Simulation summary

Within OFR2, palmierite-type Ba<sub>3</sub>V<sub>2</sub>O<sub>8</sub> is found to have an atomic volume of 15.5 Å^3/atom. When it is measured, the volume is 15.70 Å³/atom (diffraction). Within r²SCAN, Sn<sub>2</sub>BiSbSe<sub>5</sub> (space group Cm, monoclinic) is found to have an atomic volume of 29.5 Å^3/atom. Within r²SCAN, La<sub>2</sub>Mn<sub>3</sub>CoGe<sub>4</sub> (space group C222, orthorhombic) is found to have an atomic volume of 19.3 Å^3/atom. fluorite-type PtAl<sub>2</sub> (space group Fm-3m, cubic) (-1.2% uniaxial strain along [001]) was studied in OFR2, where its atomic volume equals 17.0 Å^3/atom. Experimentally, unstrained PtAl2 (Fm-3m) has a volume of 17.20 Å³/atom (diffraction). Within OFR2, TiRuPtAl (space group P4mm, tetragonal) is found to have an atomic volume of 14.3 Å^3/atom. Within HSE, CoInSi (space group P2<sub>1</sub>/m, monoclinic) is found to have an atomic volume of 15.2 Å^3/atom. IrAgZn<sub>4</sub>Si<sub>2</sub> (space group P-6m2, hexagonal) was studied in r²SCAN, where its atomic volume equals 15.3 Å^3/atom. Within PET-OMAD-S (machine-learned potential), GaAl2P3 (space group Imm2) (at 4 GPa) is found to have an atomic volume of 19.5 Å^3/atom. CaVO2H (space group P4/mmm) was studied in SOGGA (remark: not the ground state; doubtful), where its atomic volume equals 10.0 Å^3/atom. NdOs<sub>2</sub>Al<sub>2</sub>B (space group P4/mmm, tetragonal) was studied in GGA-PBEsol (remark: doubtful), where its atomic volume equals 16.1 Å^3/atom. Within r²SCAN, Hg<sub>5</sub>Zn<sub>2</sub>S<sub>7</sub> (space group I-4m2, tetragonal) is found to have an atomic volume of 24.0 Å^3/atom. Within PET-OMat-S (machine-learned potential), rock-salt SnTe (space group Fm-3m, cubic) is found to have an atomic volume of 32.8 Å^3/atom. Experimentally, it has a volume of 31.11 Å³/atom (diffraction).